Formula  Symmetry  System  Functional  Remark  Result  measured
La3Pb7  Cmmm  (100) surface, 4.8 Å film  PBE  doubtful  density of electronic states g(E) within roughly 0.2 eV on either side of the Fermi level 0.923 states/eV per atom  -
palladium  -  (001)-oriented surface, 5.8 Å slab  LDA+SOC  -  density of electronic states g(E) within roughly 0.2 eV on either side of the Fermi level 2.145 states/eV per atom  -
AgCuSn  -  (001) film, about 13 Å thick, with Pd for the outermost Sn  r2SCAN  doubtful  density of electronic states g(E) within roughly 0.2 eV on either side of the Fermi level 0.258 states/eV per atom  -
InSe₄V  #10  -  PBE+D3(BJ)  -  density of electronic states g(E) within roughly 0.2 eV on either side of the Fermi level 0.551 states/eV per atom; DOS spin polarization near E_F 29.82 %; maximum site-projected spin moment 0.614 Bohr magnetons  -
PtZnGa8  C222  (010) surface, 5.8 Å film  PBE  -  density of electronic states g(E) within roughly 0.2 eV on either side of the Fermi level 0.383 states/eV per atom  -
bcc vanadium metal  -  (110)-oriented surface, 8.4 Å slab  vdW-DF-C09  -  density of electronic states g(E) within roughly 0.2 eV on either side of the Fermi level 1.597 states/eV per atom  -
fluorite-type nickel disilicide  -  (110)-oriented surface, 3.8 Å slab  r2SCAN  -  density of electronic states g(E) within roughly 0.2 eV on either side of the Fermi level 0.291 states/eV per atom  -
NbPt₂  #71  (010)-oriented surface, 4.0 Å slab  PBEsol  -  density of electronic states g(E) within roughly 0.2 eV on either side of the Fermi level 0.741 states/eV per atom  -
Ag3Cd  P63/mmc  (0001) surface, 7.1 Å film  PBE  -  density of electronic states g(E) within roughly 0.2 eV on either side of the Fermi level 0.315 states/eV per atom  -
CoNi  #227  -  r2SCAN  -  density of electronic states g(E) within roughly 0.2 eV on either side of the Fermi level 0.943 states/eV per atom; DOS spin polarization near E_F -76.60 %; maximum site-projected spin moment 1.873 Bohr magnetons  CoNi (alloy, Fm-3m): ordered moment 1.8 μB (for Co, neutron diffuse scattering)
millerite-type nickel monoselenide  -  (112̄0)-oriented surface, 19.7 Å slab  PBEsol  -  density of electronic states g(E) within roughly 0.2 eV on either side of the Fermi level 0.518 states/eV per atom  -
CN₄Ti₅  #71  (010)-oriented surface, 8.5 Å slab  PBE  -  density of electronic states g(E) within roughly 0.2 eV on either side of the Fermi level 0.389 states/eV per atom  -
MoW  #65  (010)-oriented surface, 13.5 Å slab  r2SCAN  -  density of electronic states g(E) within roughly 0.2 eV on either side of the Fermi level 0.597 states/eV per atom  -
metallic silver  -  (001) film, thickness ~12 Å, Au replacing the outermost Ag atoms  LDA  -  density of electronic states g(E) within roughly 0.2 eV on either side of the Fermi level 0.257 states/eV per atom  -
CdHf₂  #139  -  revPBE+SOC  -  density of electronic states g(E) within roughly 0.2 eV on either side of the Fermi level 0.700 states/eV per atom; average v_F 3.210 10⁵ m/s  -
L10 GaMn  #123  -  LDA  -  density of electronic states g(E) within roughly 0.2 eV on either side of the Fermi level 0.468 states/eV per atom; average v_F 5.158 10⁵ m/s; DOS spin polarization near E_F -29.23 %; maximum site-projected spin moment 2.661 Bohr magnetons  -
FeRu  #227  (001)-oriented surface, 5.5 Å slab  PBEsol  not the ground state  density of electronic states g(E) within roughly 0.2 eV on either side of the Fermi level 1.650 states/eV per atom; DOS spin polarization near E_F -6.12 %; maximum site-projected spin moment 2.499 Bohr magnetons  -
TiTaSi4  Amm2  (010) surface, 3.5 Å film  PBEsol  -  density of electronic states g(E) within roughly 0.2 eV on either side of the Fermi level 0.984 states/eV per atom  -
elemental iron  #225  (110)-oriented surface, 12.0 Å slab  PBEsol  doubtful  density of electronic states g(E) within roughly 0.2 eV on either side of the Fermi level 1.870 states/eV per atom  -
AuGaPAs  R3m  -  PBEsol  -  density of electronic states g(E) within roughly 0.2 eV on either side of the Fermi level 0.399 states/eV per atom; average v_F 6.202 10⁵ m/s  -
SrAuSi3  I4mm  (100) surface, 8.8 Å film  r2SCAN  doubtful  density of electronic states g(E) within roughly 0.2 eV on either side of the Fermi level 0.262 states/eV per atom  -
BiLiPd₂  #123  -  PBEsol  -  density of electronic states g(E) within roughly 0.2 eV on either side of the Fermi level 0.418 states/eV per atom; average v_F 4.918 10⁵ m/s; C11 88.31 GPa; C12 98.20 GPa; C13 95.83 GPa; C33 125.2 GPa  -
C₃NbTa₂  #71  (001)-oriented surface, 4.7 Å slab  PBE  -  density of electronic states g(E) within roughly 0.2 eV on either side of the Fermi level 0.654 states/eV per atom  -
Ge₂NiPt  #26  -  r2SCAN+rVV10  -  density of electronic states g(E) within roughly 0.2 eV on either side of the Fermi level 0.264 states/eV per atom  -